Compound & Space group & Case & experimental value & Functional & Remark & Result \\
\hline
orthorhombic TiWCu$_{3}$Ni$_{3}$ & #25 & - & - & PET-OMat-S (machine-learned potential) & - & volume per atom 12.6 Å³ per atom \\
rhombohedral Pb$_{2}$SeTe & #166 & -1% biaxial strain in the (0001) plane & - & GFN1-xTB (tight binding) & - & wavenumber of the lowest-lying optical phonon at the Brillouin zone centre (negative if imaginary) -43.27 cm⁻¹ \\
rhombohedral ReSTe & #160 & - & - & r2SCAN+rVV10 & - & average DOS within approximately ±0.2 eV of the Fermi level 0.799 states/eV per atom; avg. Fermi velocity v$_{F}$ 2.849 10⁵ m/s \\
cubic Bi & #229 & - & Bi (R-3m): volume 35.39 Å³/atom (diffraction) & MACE-MPA-0 (machine-learned potential) & - & volume per atom 31.4 Å³ per atom \\
trigonal HfSSe & #156 & - & - & optB88-vdW & without LO-TO splitting & ω$_{max}$(Γ) 291 cm⁻¹ \\
rhombohedral Zr$_{2}$CN & #166 & on the lattice of Ti2CN & - & RPBE & - & average DOS within approximately ±0.2 eV of the Fermi level 0.216 states/eV per atom; avg. Fermi velocity v$_{F}$ 9.104 10⁵ m/s \\
spinel MgTi$_{2}$O$_{4}$ & - & at 5 GPa & - & SCAN & - & volume per atom 10.5 Å³ per atom \\
orthorhombic WMo & #67 & +1.5% biaxial strain in the (001) plane & - & PW91 & - & average DOS within approximately ±0.2 eV of the Fermi level 0.560 states/eV per atom; avg. Fermi velocity v$_{F}$ 7.374 10⁵ m/s \\
tetragonal NbIr & #123 & - & - & GGA-PBEsol & - & basal-plane resistivity scaling figure of merit (ρ$_{0λ}$) 5.759 10⁻¹⁶ Ω m²; ρλ along the c-axis 6.277 10⁻¹⁶ Ω m² \\
monoclinic InGa$_{3}$O$_{6}$ & #8 & -2% uniaxial strain along [100] & (In0.25Ga0.75)2O3 (alloy): band gap 4.55 eV (PLD film) & GGA-PBE & - & calculated band gap 1.67 eV \\
Ga4AlSb5 & I-4m2 & - & - & MACE-MPA-0+D3(BJ) (machine-learned potential) & without LO-TO splitting & ω$_{max}$(Γ) 305 cm⁻¹ \\
LiNbO3-type ZnGeO$_{3}$ & #161 & -2% biaxial strain in the (0001) plane & - & HSE06@PBE & - & calculated lowest direct band-gap energy E$_{dir}$ 3.683 eV \\